{"compound": "trigonal ScAl3N4", "space_group": "P3m1, no. 156", "system": "(0001) in-plane biaxial strain of +1%", "method": "DFT-r2SCAN", "lattice constant a [Å]": 3.227, "lattice constant c [Å]": 10.20, "density [g/cm³]": 3.283, "mean distance to the nearest neighbour [Å]": 1.915, "shortest distance from N to its first shell of neighbours [Å]": 1.883, "longest distance from N to its first shell of neighbours [Å]": 2.166}
{"compound": "tetragonal CuIn2SbSe2", "space_group": "I-4m2, no. 119", "method": "SOGGA", "remark": "without LO-TO splitting", "highest zone-center phonon frequency [cm-1]": 201}
{"compound": "monoclinic CuAlTe2", "space_group": "Pm, no. 6", "system": "under 2 GPa", "method": "r2SCAN+D3(BJ)", "lowest optical phonon at the zone centre (negative if imaginary) [cm⁻¹]": 28.27}
{"compound": "orthorhombic Ti", "space_group": "Fddd, no. 70", "method": "DFT-r2SCAN", "density of states within about 0.2 eV of the Fermi level [states/eV per atom]": 1.913, "mean Fermi velocity [10⁵ m/s]": 2.391}
{"compound": "orthorhombic CrB4", "space_group": "Immm, no. 71", "system": "+0.8% [100] uniaxial strain", "method": "DFT-r2SCAN", "lattice constant a [Å]": 2.872, "lattice constant b [Å]": 4.725, "lattice constant c [Å]": 5.456, "density [g/cm³]": 4.272, "mean distance to the nearest neighbour [Å]": 1.797, "shortest distance from B to its first shell of neighbours [Å]": 1.725, "lab value": "CrB4 (Immm): a = 2.866, b = 4.744, c = 5.477 Å (diffraction, on the paper's own axes); unstrained CrB4 (Pnnm): density = 4.25 g/cm³ (theoretical density)"}
{"compound": "W2Co3Al", "space_group": "Cmmm", "system": "-2.4% biaxial strain in the (001) plane", "method": "DFT-r2SCAN", "lattice constant a [Å]": 4.118, "lattice constant b [Å]": 12.68, "lattice constant c [Å]": 2.763, "density [g/cm³]": 13.15, "mean distance to the nearest neighbour [Å]": 2.404, "shortest distance from Al to its first shell of neighbours [Å]": 2.305}
{"compound": "tetragonal BaCuAlSi2", "space_group": "I-4m2, no. 119", "method": "MACE-MPA-0 (machine-learned potential)", "elastic constant C44 [GPa]": 55.29, "Poisson's ratio (Hill average)": 0.223, "longitudinal speed of sound in a polycrystal [km/s]": 4.933, "transverse speed of sound in a polycrystal [km/s]": 2.944, "elastic Debye temperature [K]": 356.5}
{"compound": "monoclinic VSb4", "space_group": "C2/c, no. 15", "method": "DFT-HSE06", "remark": "doubtful: it relaxed to a cell whose proportions differ from the given one's by over 8%", "largest spin moment on one atom [μB]": 2.672}
{"compound": "orthorhombic RbMgAuSe2", "space_group": "Cmme, no. 67", "method": "DFT-PBEsol", "static dielectric constant": 12}
{"compound": "Sn2Si2CGe3", "space_group": "Amm2", "system": "-1.5% uniaxial strain along [001]", "method": "DFT-PBEsol", "lowest optical phonon at the zone centre (negative if imaginary) [cm⁻¹]": 42.02}
{"compound": "hexagonal Nb5Zn", "space_group": "P-62m, no. 189", "method": "optB86b-vdW", "formation energy [eV/atom]": 0.2}
{"compound": "tetragonal BaCu2As2", "space_group": "P4/nmm, no. 129", "method": "r2SCAN+SOC", "volume [Å³/atom]": 20}
{"compound": "rhombohedral NaTlSe2", "space_group": "R3m, no. 160", "method": "DFT-r2SCAN", "computed smallest direct gap [eV]": 0.410}
{"compound": "chalcopyrite AgAlSe2", "system": "under 1 GPa", "method": "DFT-PBEsol", "remark": "doubtful", "mean electronic relative permittivity": 7.378, "long-wavelength refractive index (mean over directions)": 2.716, "lab value": "AgAlSe2 (chalcopyrite, I-42d) at ambient pressure: refractive index = 2.47"}
{"compound": "K2ZnPbO4", "space_group": "P2/m", "method": "DFT-HSE06", "density [g/cm³]": 6.044, "mean distance to the nearest neighbour [Å]": 2.273, "lattice constant a [Å]": 5.593, "lattice constant b [Å]": 3.348, "lattice constant c [Å]": 6.350, "β of the conventional cell [°]": 106.6}
{"compound": "orthorhombic Na4Au2PBi", "space_group": "Amm2, no. 38", "method": "DFT-HSE06", "lowest optical phonon at the zone centre (negative if imaginary) [cm⁻¹]": 39.91}